Computed values

PET-MAD-S 1.6 (machine-learned potential) gives orthorhombic tungsten diphosphide (WP₂) (Cmc2₁) (-2% uniaxial strain along [010]) a total energy per atom referenced to zero strain of 6.527 meV atom⁻¹ and a σ_uniaxial (tensile > 0) of -7.085 GPa.

MACE-MPA-0 (machine-learned potential) gives orthorhombic ordered W₀.₅Mo₀.₅N (Pmm2) (-1% biaxial strain in the (100) plane) a V/N of 9.7 A^3/atom.

PBEsol predicts that trigonal Pt₇Rh₃ (P3m1) has an average DOS within approximately ±0.2 eV of the Fermi level of 1.848 states/eV per atom and a spin polarization P close to the Fermi level of 0.43 %.

PBEsol gives PtCdSeTe (P4/mmm) an average DOS within approximately ±0.2 eV of the Fermi level of 0.385 states/eV per atom, a Voigt–Reuss–Hill shear modulus of 33.04 GPa, a modulus of elasticity (Hill average) of 89.14 GPa, an elastic tensor component C11 of 155.1 GPa, an elastic tensor component C12 of 115.2 GPa and an elastic tensor component C13 of 40.48 GPa.

TPSS predicts that CdHgS2 (P-4m2) (-1% uniaxial strain along [110]) has a theoretical direct band gap of 0.433 eV.

PBEsol gives cubic cesium zirconium iodide (Cs₂ZrI₆) (Fm3̄m) a frequency of the lowest Γ-point optical mode (negative values denote imaginary frequencies) of 13.60 cm^-1, an ε∞ (isotropic average) of 4.773, a direction-averaged n(0) of 2.185 and a birefringence (ne − no) of 0.000.

PBE gives ZrTiSi4 (Amm2) (-0.5% biaxial strain in the (001) plane) an average DOS within approximately ±0.2 eV of the Fermi level of 0.234 states/eV per atom, a total energy per atom referenced to zero strain of 0.763 meV atom⁻¹ and a ⟨σ∥⟩ (tension positive) of -1.483 GPa.

PET-OMAD-S (machine-learned potential) predicts that W3Ge2Si4 (I4/mmm) (+1.5% biaxial strain in the (001) plane) has a total energy per atom referenced to zero strain of 8.489 meV atom⁻¹ and a ⟨σ∥⟩ (tension positive) of 6.375 GPa.

r2SCAN gives Ti3Hf2C2N3 (R3m) (+2.4% biaxial strain in the (0001) plane) an average DOS within approximately ±0.2 eV of the Fermi level of 0.280 states/eV per atom, a total energy per atom referenced to zero strain of 22.13 meV atom⁻¹ and a ⟨σ∥⟩ (tension positive) of 13.43 GPa.

PET-OMat-S (machine-learned potential) gives monoclinic AsB₄N₃ (Cm) a formation energy from the elements of -0.38 eV/atom.

LDA gives trigonal In₃O₆Sc (P3̄m1) (-0.8% uniaxial strain along [11-20]) a theoretical band gap of 0.98 eV.

r2SCAN gives rock-salt SrTe (Fm-3m) (+1.6% biaxial strain in the (001) plane, other dimensions held) a frequency of the lowest Γ-point optical mode (negative values denote imaginary frequencies) of 104.0 cm^-1.

HSE06 gives trigonal BCuSe₂ (P3m1) a theoretical band gap of 0.00 eV.

PBE gives InB2N3 (P3m1) (-3.6% uniaxial strain along [0001]) a theoretical band gap of 0.51 eV.

PBEsol predicts that monoclinic ordered In₀.₅Ga₀.₅P₀.₇₅As₀.₂₅ (Pm) (on the lattice of In2Al2P3As) (remark: doubtful: the gap is so narrow that the bands may be inverted) has a conduction-band effective mass of 0.05 m_e.

As measured, unstrained Os (P63/mmc) has a volume of 13.99 Å³/atom (diffraction). PET-OMat-S (machine-learned potential) gives hexagonal osmium (Os) (P6₃/mmc) (+0.75% biaxial strain in the (0001) plane) a V/N of 14.5 A^3/atom.